Calculated properties

formula; space group; case; measured; theory; remark; result
Be8GeSi8Sb15; C2; -; -; HSEsol; -; calculated band-gap energy 0.00 eV
Dy2AsSe; #59; -; -; r²SCAN+rVV10; 4f moments left out; net magnetic moment μ 0.00 Bohr magnetons per atom
Bi5AlGeO12; #5; -; -; DFT-r2SCAN; -; incompressibility 116 GPa
NaCl-type LuBi; -; -; -; r²SCANh; -; "density ρ 10.69 g/cm³; E_compound − E_competing phases -336 meV/atom"
(110) TlAgV2O6 surface; #15; -; -; band alignment (HSE06, as a correction to r²SCAN); -; "electron barrier height Φ_e from cubic SiC calculated with HSE06 0.12 eV; HSE06 VBO for holes coming from cubic SiC 1.55 eV; HSE06 barrier height min(Φ_e, Φ_h) from SiC (cubic) for the most stable surface orientation 0.12 eV"
SrAu2Ga; #62; compare: mixture; -; LDA against the same mixture relaxed again; -; LDA decomposition energy (compound minus competing-phase mixture) 15 meV/atom
NaCu2O2; #62; -; -; a learned potential, on slabs that it relaxed and DFT didn't; -; "Wulff-averaged surface energy from slabs optimized by a machine learning interatomic potential without DFT relaxation 0.548 J/m2; Wulff area fraction of the main facet family from slabs relaxed with a machine-learning potential but not with DFT 50 %; flatness of the equilibrium crystal shape from slabs relaxed with a machine-learning potential rather than DFT 1.95; elongation of the Wulff construction from slabs optimized with a machine learning interatomic potential but not with DFT 1.05; sphericity Ψ of the Wulff construction from slabs optimized with a machine-learned interatomic potential and not with DFT 0.76"
ZrS2; #227; -; -; DFT-r2SCAN; -; net magnetic moment μ 0.00 Bohr magnetons per atom
ordered Cd0.25Zn1.75Ta2O7; #5; spin-paired calculation; -; r²SCANh; -; "calculated direct gap E_g^dir 5.22 eV; density ρ 6.88 g/cm³"
ordered Mg0.4Cd0.2Zn0.4Se; #5; -; -; r²SCAN+rVV10; -; V/N 25.0 A^3/atom
BaZnSiO4; #173; -; -; DFT-r2SCAN; -; formation energy from the elements -2.79 eV/atom
Ta4W2Mo3; I4/mmm; (107) surface; -; DFT-r2SCAN; -; workfunction 4.49 eV
ScZr5N4; #12; Cu at infinite dilution; -; DFT-r2SCAN; -; "enthalpy of solution of Cu 2.08 eV; Cu solution enthalpy at saturation 2.52 eV; ΔV_rel(Cu) 12.3 Å^3; excess of the dissolution enthalpy at saturation over its element-referenced value 0.44 eV"
Ga2GeS; #122; -; -; the study of doping limits (r²SCAN+rVV10, against HSE06's band edges); -; "lowest Fermi level attainable by p-type doping, referenced to the VBM 0.21 eV; E_CBM − E_pin for n-type doping 0.35 eV"
SrMg8Ga4; #139; -; -; DFT-r2SCAN; -; V/N 21.3 A^3/atom
FeVO4-II; -; -; volume 11.86 Å³/atom (diffraction); DFT-r2SCAN; -; V/N 11.8 A^3/atom
LaGaOSe2; #29; -; -; DFT-r2SCAN; -; incompressibility 56 GPa
Gd3Zn11; #71; -; -; DFT-r2SCAN; -; "site magnetic moment (max.) 7.25 Bohr magnetons; saturation magnetization 1.07 T; absolute spin polarisation at the Fermi level 11 %; E(lowest non-FM order) − E(FM) 6 meV per magnetic atom"
Tl2Sc3Te6; #12; -; -; DFT-r2SCAN; -; net magnetic moment μ 0.00 Bohr magnetons per atom
KPdSn2; #63; neutral Sn vacancy defect (Vac_Sn), at the Sn-rich extreme; -; DFT-r2SCAN; -; formation energy E_f 1.19 eV
Li2FeTiO4; Cm; -; -; r²SCAN+U; -; net magnetic moment μ 0.00 Bohr magnetons per atom
TmCuAl; P-62m; -; -; DFT-r2SCAN; -; E_form of the lowest-energy stoichiometric antisite pair 0.82 eV
(210) CsCl-type RuSi surface; #221; -; -; DFT-r2SCAN; -; specific surface energy 2.00 J/m2
RbGd2CuS4; #63; -; -; DFT-r2SCAN; -; "density ρ 5.13 g/cm³; E_compound − E_competing phases -30 meV/atom; cohesive energy E_c 4.95 eV/atom"
SnSbTe3; #148; -; -; DFT-HSE06; -; calculated band-gap energy 0.29 eV
Ca6Si2O; P21/c; interstitial H; -; a hydrogen-like model (on r²SCAN's band mass); a hydrogen-like estimate; "DD-RSH-CAM donor ionization energy 0.01 eV; distance of the deepest charge transition level from the closer band edge, calculated with DD-RSH-CAM 0.01 eV"
In3Mo15S19; #11; -; -; DFT-r2SCAN; -; "G-modulus 24 GPa; modulus of elasticity 63 GPa"
Nb5Cu4Si4; #87; -; -; DFT-r2SCAN; -; net magnetic moment μ 0.00 Bohr magnetons per atom
Pr2PdO4; #64; -; -; DFT-r2SCAN; -; "density ρ 7.26 g/cm³; E_compound − E_competing phases 22 meV/atom"
(10-14) ordered Hf0.5Zr0.5N surface; #166; -; -; the study of adsorption in HSE06 (starting from r²SCAN's structures); -; HSE06-calculated oxygen adsorption energy ΔE_O -0.814 eV
NaErTi2O6; Pmc21; -; -; DFT-r2SCAN; -; V/N 10.9 A^3/atom
ordered PbTe0.8Se0.2; #166; -; -; vdW-DF-cx; -; "density ρ 8.25 g/cm³; E_compound − E_competing phases 4 meV/atom"